DFT-PBE gives a sheet of Hf2SSe2Te (+1.6% biaxial strain in its plane) (remark: doubtful) an electronic DOS in a window of about ±0.2 eV centered on the Fermi energy of 0.070 states/eV per atom. HSE03 predicts that a sheet of SnZrS2Se2 has a calculated E_gap of 0.2 eV. DFT-PBEsol predicts that cubic Mg3ZnO4 [No. 221] has a lowest Γ-point phonon frequency excluding acoustic modes (imaginary reported as negative) of 182.2 cm⁻¹ and a relative permittivity εr (electronic contribution, averaged over directions) of 3.713. PBE+D3(BJ) gives hexagonal tungsten sulfoselenide [No. 187] (-1.2% biaxial strain in the (0001) plane) a cell length a of 3.177 Å, a c of 25.05 Å, a mass density of 8.944 g/cm^3, a mean nearest-neighbor separation of 2.455 Å, a shortest center-to-vertex distance in the Se coordination polyhedron of 2.519 Å and a longest Se–X distance (X = first-shell neighbor) of 2.525 Å. DFT (LDA) predicts that a sheet of Zr2SnPtSe8 has a cell length a of 7.401 Å, a lattice constant b of 12.68 Å, a mean nearest-neighbor separation of 2.561 Å and a vertical height h between the lowest and highest atoms of 3.226 Å. DFT-r2SCAN gives molybdenum an incompressibility of 273 GPa. Measurements on it find a bulk modulus of 261.2 GPa (bcc, polycrystal, 298 K). DFT-r2SCAN gives monoclinic TaNbN2 [No. 12] (-2.4% uniaxial strain along [100]) a mean atomic volume of 11 Å³ per atom. DFT-r2SCAN predicts that trigonal SnSi5 [No. 156] has a lowest Γ-point phonon frequency excluding acoustic modes (imaginary reported as negative) of 71.61 cm⁻¹. B3LYP predicts that wurtzite ZnO [P63mc] has a calculated E_gap of 2.9 eV. When ZnO (P63mc) is measured, the band gap is 3.3 eV (298 K). DFT (LDA) predicts that orthorhombic HfSn2GeO8 [No. 35] (+3% uniaxial strain along [100]) has a longest Ge–X distance (X = first-shell neighbor) of 1.960 Å and a strain averaged over the two transverse directions of -0.499 %. MACE-MPA-0 (machine-learned potential) gives monoclinic NaTiSi2O6 [No. 15] (+1.5% uniaxial strain along [100]) a strain energy Es of 1.058 meV/atom and a tension-positive uniaxial stress of 2.004 GPa. DFT-r2SCAN predicts that enargite-type copper thiophosphate (+6.75% shear strain between [100] and [001]) (remark: without LO-TO splitting) has a highest-frequency Γ mode without LO–TO splitting of 495 cm⁻¹. When unstrained Cu3PS4 (Pmn21) is measured, the highest zone-centre phonon is 539 cm⁻¹ (298 K, A' mode, IR and Raman). DFT-PBEsol gives orthorhombic Fe2MnPd3Ni2 [No. 38] (remark: not the ground state) a mean atomic volume of 13 Å³ per atom. revPBE gives orthorhombic FeCoB2 [No. 31] (-0.5% biaxial strain in the (010) plane) a magnetization M of 0.3 μ_B/atom. DFT (LDA) predicts that monoclinic chromium thiophosphate [No. 12] (-2.25% biaxial strain in the (001) plane) (remark: doubtful) has a hole effective mass mh* harmonically averaged over directions of 0.944 mₑ. PBEsol+U predicts that monoclinic ScCu2AlO4 [No. 12] has a calculated E_gap of 2.2 eV. PET-OMAD-S (machine-learned potential) predicts that orthorhombic TiTaSi2 [No. 25] (remark: doubtful: it relaxed to a cell whose proportions differ from the given one's by over 8%) has an E_f of -0.5 eV per atom. PW91 predicts that rhombohedral sodium niobate [No. 160] (+1.5% biaxial strain in the (0001) plane, other dimensions held) has a calculated direct gap Eg,dir of 3.302 eV. In experiments on unstrained NaNbO3 (Pbcm), the smallest direct gap is 4.45 eV (295 K, spectroscopic ellipsometry). HSEsol gives Ag5SbS4 [Cmc21] a calculated direct gap Eg,dir of 1.326 eV. In the lab, Ag5SbS4 (Cmc21) shows a band gap of 1.62 eV (stephanite, powder, diffuse reflectance spectroscopy). DFT-PBEsol predicts that a sheet of Ga3As2N (on the lattice of Ga3P2N) has a mean nearest-neighbor separation of 1.955 Å, a vertical height h between the lowest and highest atoms of 0.000 Å and an average of the 3 shortest interatomic distances from the As site of 2.263 Å. SevenNet-0 (machine-learned potential) gives rhodium metal a mean atomic volume of 14 Å³ per atom. In experiments on Rh (Fm-3m), the volume is 13.75 Å³/atom (diffraction). Buckingham (force field) predicts that brookite titanium dioxide (-1.6% biaxial strain in the (010) plane) has a mean atomic volume of 10 Å³ per atom. When unstrained TiO2 (Pbca) is measured, the volume is 10.72 Å³/atom (diffraction). PET-OMAD-S (machine-learned potential) gives tetragonal HfZr2SiO8 [No. 82] (at 15 GPa) a mean atomic volume of 10 Å³ per atom. MACE-MPA-0 (machine-learned potential) gives orthorhombic SnGeSi2O8 [No. 47] a mean atomic volume of 10 Å³ per atom.